MoPd4 (I4/m, #87), +3% biaxial strain parallel to (001) / MEAM (force field) (remark: without LO-TO splitting) / ω_max(Γ): 213 cm^-1
Ga2GeN4Zn (Pmm2, #25) / r2SCAN meta-GGA / volume: 11.4 Å³/atom
zinc-blende AlP (F-43m, #216), (111)-plane biaxial strain: +3%, cell clamped out of plane / HSE06 hybrid DFT / calculated Eg^dir: 3.444 eV; vs measured: unstrained AlP (zincblende, F-43m): smallest direct gap = 3.63 eV (4 K, optical)
Br6InKSr2 (R3, #146) / GGA-PBEsol / formation energy: -1.86 eV atom⁻¹
delafossite CuO2Y (R-3m, #166), under +1.5% shear between [11-20] and [1-100] / HSE06 hybrid DFT / calculated Eg^dir: 4.054 eV
Ta2NbWO6 (R3) / DFT-LDA / calculated band gap: 0.00 eV
F6GeMn (P-1, #2) / HSE06 hybrid DFT / highest Γ-point phonon frequency of the simulation cell: 659.2 cm^-1 / max. atomic spin moment ms: 4.492 Bohr magnetons
Ge3N8SnZn4 (P1, #1) / TM / orientationally averaged effective hole mass (harmonic average): 0.434 m0
HfSiTa (Ima2, #46) / PET-OMat-S (machine-learned potential) / Debye temperature ΘD from the average sound velocity: 368.1 K
Ba2NbO6Sn (P4/mmm, #123) / GGA-PBEsol / mass density: 6.847 g cm⁻³ / average nearest-neighbour interatomic distance: 2.208 Å / cell length a: 4.130 Å / c: 8.277 Å / average nearest-neighbor distance at the 6-coordinate Nb site: 2.034 Å
beta-O3Te, -2% biaxial strain parallel to (0001) / SOGGA11-X / calculated band gap: 5.26 eV; vs measured: unstrained O3Te (VF3-type rhombohedral (phase I, beta-O3Te), R-3c): band gap = 3.25 eV (powder)
Ge2STe (Cm, #8) / PET-MAD-S 1.6 (machine-learned potential) (remark: doubtful: it relaxed to a cell whose proportions differ from the given one's by over 8%) / mean phonon thermal conductivity κph at a temperature of 300 K: 1.793 W m⁻¹ K⁻¹ / κl,avg (300 K, no isotope scattering): 1.811 W m⁻¹ K⁻¹
HfMoZr (I4mm, #107) / r2SCAN+rVV10 / N(E) within ~0.2 eV of EF: 1.395 states/eV per atom / average Fermi velocity: 3.232 10⁵ m/s
As3Ga5Sb2 (I-4m2, #119) / DFT-LDA / volume: 24.4 Å³/atom
AlBGa2N4 (P-42m, #111) / r2SCAN meta-GGA / cell length a: 4.253 Å / c: 4.253 Å / mass density: 5.036 g cm⁻³ / average nearest-neighbour interatomic distance: 1.747 Å / minimum first-shell coordination distance d_min of B: 1.646 Å / distance from B to its farthest first-shell neighbor: 1.646 Å
B2FeO6Tl (R-3, #148) / PET-OMat-S (machine-learned potential) (remark: not the ground state) / lowest optical-branch frequency at the BZ center (negative for an imaginary mode): 135.2 cm^-1
F6Ga2Pd (Fm-3m, #225) / r2SCAN meta-GGA (remark: without LO-TO splitting) / ω_max(Γ): 596 cm^-1
Sn3S2I2 (C2/m) / SCAN+rVV10 (remark: doubtful: it includes the strain energy of another functional's geometry) / formation energy: -0.55 eV atom⁻¹
SnTaV2 (Cmcm, #63) / PBEsol+DMFT / largest screened d-shell local moment in the paramagnetic phase: 0.398 Bohr magnetons / largest instantaneous d-shell moment m_inst: 1.943 Bohr magnetons / QP mass enhancement: 1.458
Ca6HfS8 (Fm-3m, #225) / r2SCAN+D3(BJ) / volume: 23.6 Å³/atom
Ca3CdO4 (Pm-3m, #221) / r2SCAN meta-GGA (remark: doubtful) / orientationally averaged effective hole mass (harmonic average): 0.857 m0
O2Rb2Zn (Ibam, #72) / BEEF-vdW / formation energy: -1.31 eV atom⁻¹
GaS5SbSn2 (R3m, #160) / r2SCAN+rVV10 (remark: doubtful: it relaxed to a cell whose proportions differ from the given one's by over 8%; without LO-TO splitting) / ω_max(Γ): 330 cm^-1
O4PTl (Cmcm, #63) / r2SCAN meta-GGA / bulk elastic modulus: 76 GPa
MgHg4STe4 (I-4m2) / r2SCAN meta-GGA / formation energy: -0.35 eV atom⁻¹
CdInAlSe3Te (P1), +2.4% uniaxial strain along [100] / HISS / calculated Eg^dir: 2.472 eV
Al4As7In3 (R3m, #160) / HSE06 hybrid DFT / calculated band gap: 1.47 eV
CaCu4Zn2 (I4/mmm, #139) / HISS / volume: 15.3 Å³/atom
KO4Rb2Tc (I-4, #82) / r2SCAN+D3(BJ) / volume: 19.6 Å³/atom
S3Se3SnZr2 (P3m1, #156) / rVV10 / formation energy: -1.13 eV atom⁻¹
K2TlInO4 (P2/m) / r2SCAN+D3(BJ)-ATM (remark: without LO-TO splitting) / ω_max(Γ): 476 cm^-1
Zr2Ag2AlGa (P-6m2) / HSE06 hybrid DFT / calculated band gap: 0.00 eV